Computed values

compound, symmetry, system, functional, remark, result
Sc3PtCu2, P-3m1, -, r2SCAN, -, shear modulus μ 47 GPa; Young's modulus 124 GPa
Mg2CdTeSe2, P63mc, -, r²SCAN+rVV10, -, mass density 4.28 g cm⁻³; energy above the convex hull of competing phases 61 meV/atom; crystal binding energy relative to isolated atoms 3.24 eV/atom
Cu2AlBS4, No. 82, -, "the study of doping limits (r²SCAN+rVV10, against HSE06's band edges)", -, n-type doping limit below the CBM 1.46 eV; p-type Fermi level limit above E_v -0.27 eV; larger of the doping-limit offsets E_C − E_lim(n) and E_lim(p) − E_V 1.46 eV
Li2In, No. 63, -, r2SCAN, -, E_form -0.36 eV/atom
La3Ni2Ga2, No. 57, -, r2SCAN, -, shear modulus μ 27 GPa; Young's modulus 72 GPa
antiperovskite Ti3AlN (100) surface, -, -, RPBE, -, E_ad of O using RPBE -3.062 eV
SrPdIn2, No. 63, -, r2SCAN, -, bulk modulus B 52 GPa
ZnV2O6, C2/m, (201) surface, r2SCAN, -, "molecular H2 adsorption energy (DFT, r2SCAN) -0.13 eV"
Li2Fe2W3O12, No. 60, -, r2SCAN, -, V/N 15.1 Å³/atom
CaTi3Bi4 (0001) surface, No. 164, slab: large, "learned potential, on a structure that it relaxed and DFT didn't", -, "adsorption energy of CO predicted by a machine-learned interatomic potential on its own optimized structure, with no DFT optimization -0.143 eV"
Tl24SrHg7Br40 (101) surface, No. 119, -, r2SCAN, perhaps lowered by a distortion, surface energy σ 0.15 J/m^2
La6FeSn2, Fm-3m, -, r2SCAN, -, crystal elongation from the Wulff construction 1; degree of flatness of the equilibrium particle shape 1; ⟨γ⟩_Wulff 0.684 J/m^2; formation energy of a 5 nm nanoparticle -0.295 eV/atom; sphericity (Wulff construction) 0.93
α-Y2TiO5, -, Ar at an interstitial site, "the study of a defect (r²SCAN, against HSE06's band edges)", -, "defect formation energy E_f (E_F at midgap, most favorable chemical potentials) 2.80 eV; interstitial formation energy at mid-gap (elemental reference) 2.80 eV"
YCu2P2 (0001) surface, No. 164, -, r2SCAN, -, surface energy σ 0.74 J/m^2
GaZr3N2, No. 194, -, r2SCAN, -, V/N 14.7 Å³/atom
Sc5SbTe5, No. 12, -, r²SCAN+rVV10, -, crystal elongation from the Wulff construction 1.05; degree of flatness of the equilibrium particle shape 1.12; largest {hkl} Wulff area fraction 36 %; ⟨γ⟩_Wulff 0.565 J/m^2; formation energy of a 5 nm nanoparticle -1.229 eV/atom; sphericity (Wulff construction) 0.82
TiNb2 (041) surface, No. 63, -, PBEsol, -, work function Φ 3.64 eV
Ra3LaO4, No. 12, -, PBEsol, -, ⟨γ⟩_Wulff 0.24 J/m^2; largest {hkl} Wulff area fraction 42 %; degree of flatness of the equilibrium particle shape 1.319; crystal elongation from the Wulff construction 1.11; sphericity (Wulff construction) 0.83; formation energy of a 5 nm nanoparticle -2.468 eV/atom
double perovskite Ca2MnReO6, P21/c, -, r2SCAN, -, mass density 5.93 g cm⁻³; energy above the convex hull of competing phases 5 meV/atom; crystal binding energy relative to isolated atoms 5.71 eV/atom
Ba3Sc2F12, No. 127, -, "an estimate of Ce³⁺'s light (r²SCAN+U ΔSCF and a learned potential's force constants, scaled to measurement)", -, "estimated E_em (Ce³⁺, 5d→4f) 4.07 eV"
Mg8Hg16Cd7ZnS32 (102) surface, No. 121, -, r2SCAN, -, surface energy σ 0.49 J/m^2
Nb5Ge, No. 65, F at an interstitial site, BEEF-vdW, -, change in total magnetic moment of the cell on adding one F atom 0.00 Bohr magnetons
TaV2C2, No. 166, Cr in dilute solid solution, r2SCAN, -, solution energy of Cr 0.68 eV; solution energy of Cr referenced to its chemical potential at saturation 0.68 eV; Cr solute misfit volume ΔV -0.1 Å3
Sc4NiRh3, No. 123, -, r2SCAN, -, net magnetization 0.00 μB per atom
CuMg2GaSe4, I-42m, -, "the study of doping limits (r²SCAN, against HSE06's band edges)", -, n-type doping limit below the CBM 0.57 eV; p-type Fermi level limit above E_v 0.61 eV
In31MoO32, No. 107, -, r2SCAN, the magnetic order is undecided, net magnetization 0.05 μB per atom
As2P2S7, No. 14, -, r²SCAN+rVV10, -, net magnetization 0.00 μB per atom
CaTi(SO4)3, R3c, -, TASK, -, computed band gap 3.14 eV
CsSrP, No. 129, -, HSE06, -, computed smallest direct gap 2.04 eV; computed E_g^SOC 1.87 eV
CeRuAsN (001) surface, No. 129, -, r2SCAN, -, "molecular H2O adsorption energy (DFT, r2SCAN) -0.68 eV"
Ni2PtGa, P4/mmm, neutral Ni vacancy, r2SCAN, -, vacancy-induced change in total magnetic moment -0.55 Bohr magnetons
Ta13W3, Amm2, (001) surface, r2SCAN, "on the Ta3W side of (001), next to Ta", dissociative adsorption barrier of gas-phase CH4 (r2SCAN) 0.495 eV; r2SCAN dissociative adsorption energy of CH4 (adjacent fragments) -1.54 eV; transition-state energy E_TS for dissociative adsorption of CH4 (r²SCAN) 0.49 eV